hexagonal BaLaCu4 (P6/mmm), on the lattice of BaLaZn4 | PET-OMat-S (machine-learned potential) (remark: without LO-TO splitting) | ω_max(Γ): 113 cm-1
cubic Ba3MgO (Pm-3m) | BLYP (remark: without LO-TO splitting) | ω_max(Γ): 138 cm-1
tetragonal CaBeSi2As4 (I-4) | PET-MAD-S 1.6 (machine-learned potential) (remark: without LO-TO splitting) | ω_max(Γ): 407 cm-1
monoclinic Ti2Cr2C3 (C2/m) | GGA-PBEsol (remark: without LO-TO splitting) | ω_max(Γ): 772 cm-1
tetragonal ZrGaAl2 (I4/mmm), at 15 GPa | MACE-MPA-0 (machine-learned potential) (remark: without LO-TO splitting) | ω_max(Γ): 360 cm-1
tetragonal Mg2Ti2Zr (I4/mmm) | PET-OMAD-S (machine-learned potential) (remark: doubtful: it relaxed to a cell whose proportions differ from the given one's by over 8%; without LO-TO splitting) | ω_max(Γ): 249 cm-1
triclinic TiTeSe2S2 (P-1), +2.4% biaxial strain in the (100) plane | r2SCAN+D3(BJ) (remark: without LO-TO splitting) | ω_max(Γ): 315 cm-1
tetragonal Ti3Si (I4/mmm), on the lattice of Ti3Ge | r²SCAN (remark: without LO-TO splitting) | ω_max(Γ): 320 cm-1
epsilon-iron monosilicide, +3% biaxial strain in the (001) plane | r²SCAN (remark: without LO-TO splitting) | ω_max(Γ): 470 cm-1 [measured: unstrained FeSi (cubic B20, P213): highest zone-centre phonon = 436 cm⁻¹ (Raman scattering)]
Y5AlN6 (Cmmm) | PET-OMat-S (machine-learned potential) (remark: without LO-TO splitting) | ω_max(Γ): 578 cm-1
tetragonal BaScNi2Si2 (P4mm) | GGA-PBEsol (remark: without LO-TO splitting) | ω_max(Γ): 344 cm-1
tetragonal Mg2YAg3 (P4/mmm) | GGA-PBEsol (remark: without LO-TO splitting) | ω_max(Γ): 231 cm-1
tetragonal Nb5Cu (P4/mmm) | HSE (remark: without LO-TO splitting) | ω_max(Γ): 232 cm-1
orthorhombic TaPt2 (Immm) | r²SCAN (remark: without LO-TO splitting) | ω_max(Γ): 171 cm-1
tetragonal TiRh2Ga (P4/mmm) | GGA-PBEsol (remark: without LO-TO splitting) | ω_max(Γ): 271 cm-1
t-selenium, -3% biaxial strain in the (10-10) plane | rev-vdW-DF2 (remark: without LO-TO splitting) | ω_max(Γ): 207 cm-1 [measured: unstrained Se (trigonal, P3121): highest zone-centre phonon = 233 cm⁻¹ (vibrational spectroscopy)]
hexagonal V4N2AsSb (P-6m2) | GGA-PBEsol (remark: without LO-TO splitting) | ω_max(Γ): 581 cm-1
Au2Al2SeS3 (C2), on the lattice of Ag2Al2SeS3 | HSE (remark: without LO-TO splitting) | ω_max(Γ): 420 cm-1
trigonal Zn4SeTe3 (P3m1) | Stillinger-Weber (force field) (remark: without LO-TO splitting) | ω_max(Γ): 307 cm-1
hexagonal ScAu4Sn (P6/mmm) | PET-OMat-S (machine-learned potential) (remark: without LO-TO splitting) | ω_max(Γ): 197 cm-1
tetragonal Mg2SnSiN4 (I-42m), at 8 GPa | r²SCAN (remark: without LO-TO splitting) | ω_max(Γ): 828 cm-1
trigonal tin ditelluride (P-3m1) | LDA (remark: without LO-TO splitting) | ω_max(Γ): 147 cm-1
monoclinic barium calcium tungstate (C2/m), -1% uniaxial strain along [001] | r²SCAN (remark: without LO-TO splitting) | ω_max(Γ): 835 cm-1 [measured: unstrained Ba2CaWO6 (I4/m): highest zone-centre phonon = 834 cm⁻¹ (powder, Raman)]
trigonal silver aluminium sulfide (P3m1), +3% biaxial strain in the (0001) plane, other dimensions held | r²SCAN (remark: without LO-TO splitting) | ω_max(Γ): 413 cm-1
monoclinic Na2ScSbS4 (P2/m) | MACE-MPA-0 (machine-learned potential) (remark: without LO-TO splitting) | ω_max(Γ): 276 cm-1
cubic HfTiMoCu (F-43m) | PET-OMat-S (machine-learned potential) (remark: without LO-TO splitting) | ω_max(Γ): 224 cm-1
L11 silver antimony telluride | GGA-PBEsol (remark: without LO-TO splitting) | ω_max(Γ): 145 cm-1
hexagonal LiIBr2 (P6_3/mmc) | GGA-PBEsol (remark: without LO-TO splitting) | ω_max(Γ): 257 cm-1
orthorhombic HgMgSe2 (Pmc2_1) | PET-OMAD-S+D3(BJ) (machine-learned potential) (remark: without LO-TO splitting) | ω_max(Γ): 296 cm-1
cubic K3TeF (Pm-3m) | r²SCAN (remark: without LO-TO splitting) | ω_max(Γ): 221 cm-1
MoRhNi (P63/mmc) | GGA-PBEsol (remark: without LO-TO splitting) | ω_max(Γ): 250 cm-1
orthorhombic Hf5Al (Cmmm) | HISS (remark: without LO-TO splitting) | ω_max(Γ): 238 cm-1